{"formula": "BaAg2SiSe4", "sg": "I222, orthorhombic", "xc": "DFT-r2SCAN", "hole mass in the heaviest direction [mₑ]": 0.551, "holes' distance to the next band at their edge [eV]": 1.57}
{"formula": "9R-barium germanate", "sg": "R-3m, rhombohedral", "xc": "DFT-r2SCAN", "static dielectric constant": 18.7}
{"formula": "PbAl2O4", "sg": "Ama2", "xc": "at 0 K, r²SCAN", "largest clamped Pockels coefficient r [pm/V]": 6.52, "clamped n³r in the best direction [pm/V]": 43.4, "largest clamped n³r over the permittivity along the field [pm/V]": 3.38}
{"formula": "Pb2Rh", "sg": "I4/mmm, tetragonal", "experiment": "Pb2Rh (I4/mcm): volume 21.64 Å³/atom (diffraction)", "xc": "DFT-PBE", "volume [Å³/atom]": 24.4}